First-principles data

| Compound | Space group | System | Theory | Remark | Result | experimental value |
|---|---|---|---|---|---|---|
| CuSbCl4 | P2/m, #10 | - | LDA | doubtful | hole mass (harmonic mean over directions) 1.048 m_e | - |
| LiNO3 (lithium nitrate) | R-3c, #167 | +1% [11-20] uniaxial strain | PBEsol | - | lowest optical phonon at the zone centre (negative if imaginary) 128.3 cm⁻¹; mean electronic relative permittivity 2.707; long-wavelength refractive index (mean over directions) 1.645 | unstrained LiNO3 (R-3c): refractive index 1.435 (at 589 nm, along c) |
| MoFeNi2P2 | Amm2, #38 | biaxial ε∥ = +1%, (001) plane | PBEsol | - | net moment 0.30 μB per atom | - |
| Ru (ruthenium) | Fm-3m, #225 | - | r2SCAN | - | elastic constant C44 264.3 GPa; Poisson's ratio (Hill average) 0.250; longitudinal speed of sound in a polycrystal 6.954 km/s; transverse speed of sound in a polycrystal 4.014 km/s; elastic Debye temperature 556.4 K | Ru (A3, P63/mmc): Debye temperature 580 K; Ru (P63/mmc): longitudinal speed of sound 6.75 km/s (single crystal), transverse speed of sound 3.93 km/s (single crystal, 295 K); Ru (hcp, P63/mmc): Poisson's ratio 0.25 (298 K, annealed) |
| Rb2Na3VO4 | Ibam | - | PBE+U | - | energy of formation -1.70 eV per atom | - |
| SrAl2TiO6 | R32, #155 | - | SevenNet-l3i5 (machine-learned potential) | - | energy of formation -2.79 eV per atom | - |
| KSn2AsBr2 | P-6m2 | - | PBE | - | shear modulus (Hill average) 12.12 GPa; Young's modulus (Hill average) 31.69 GPa; elastic constant C11 38.12 GPa; elastic constant C12 21.17 GPa; elastic constant C13 18.76 GPa; elastic constant C33 55.33 GPa | - |
| Ti4W2AlSn | R-3m, #166 | - | SevenNet-l3i5 (machine-learned potential) | - | shear modulus (Hill average) 11.81 GPa; Young's modulus (Hill average) 34.54 GPa; elastic constant C11 193.3 GPa; elastic constant C12 136.4 GPa; elastic constant C13 131.7 GPa; elastic constant C33 180.2 GPa | - |
| ordered AlSe0.75S0.25 | P3m1, #156 | in the Ga4Se3S lattice | r2SCAN+D3(BJ) | - | mean electron mass 0.46 electron masses | - |
| PtCo7Si4 | Pmm2, #25 | - | WC | - | density of states within about 0.4 eV of the Fermi level 0.945 states/eV per atom; spin polarisation near the Fermi level -7.05 %; largest spin moment on one atom 0.286 μB | - |
| h-ScN | P63/mmc | - | PBEsol | doubtful | static permittivity 34.6 | ScN (Fm-3m): static permittivity 29.5 (film, spectroscopic ellipsometry) |
| KCuH2O2 | C2, #5 | at 5 gigapascals | PBEsol | - | theoretical smallest direct gap 2.682 eV | - |
| thiospinel nickel cobalt sulfide | - | - | PBEsol | - | density of states within about 0.4 eV of the Fermi level 0.515 states/eV per atom | - |
| LiBiO3 | R-3 | - | PBEsol | - | energy of formation -1.24 eV per atom | - |
| ordered GaTe0.5Se0.5 | R3m, #160 | +0.75% [1-100] uniaxial strain | PBE+D3(BJ) | - | lattice constant a 3.959 Å; lattice constant c 24.25 Å; density 5.261 g/cm³; mean distance to the nearest neighbour 2.513 Å; shortest distance from Te to its first shell of neighbours 2.637 Å; longest distance from Te to its first shell of neighbours 2.641 Å | - |
| Bi2RuFeO6 | R3, #146 | -1.5% [0001] uniaxial strain | SevenNet-l3i5 (machine-learned potential) | - | energy relative to the unstrained cell 0.569 meV/atom; uniaxial stress, positive in tension -0.945 GPa | - |
| GeSi5C6 | P3m1, #156 | - | LDA | - | volume 10.5 Å³ per atom | - |
| InAlO3 | C2/m, #12 | +4.5% [001] uniaxial strain | PBEsol | doubtful | hole mass (harmonic mean over directions) 3.284 m_e | - |
| MoReS4 | P-6m2, #187 | - | PET-OMat-S (machine-learned potential) | doubtful: it includes the strain energy of another functional's geometry | energy of formation -0.56 eV per atom | - |
| simple cubic tin | - | - | PBEsol+D3(BJ) | - | volume 26.7 Å³ per atom | Sn (I41/amd): volume 27.06 Å³/atom (298 K, diffraction) |
| Pd2Ni2GeSi3 | Pm, #6 | biaxial ε∥ = -0.75%, (010) plane | MACE-MPA-0 (machine-learned potential) | - | energy relative to the unstrained cell 0.730 meV/atom; mean in-plane stress, positive in tension -1.101 GPa | - |
| YGaN2 | Pmc21, #26 | - | rVV10 | - | theoretical band gap 1.18 eV | - |
| CrI2 (chromium(II) iodide) | - | ultrathin sheet | WC | - | largest spin moment on one atom 3.686 μB | - |
| Ag8SbAs3 | Amm2 | - | MACE-MPA-0 (machine-learned potential) | - | energy of formation 0.09 eV per atom | - |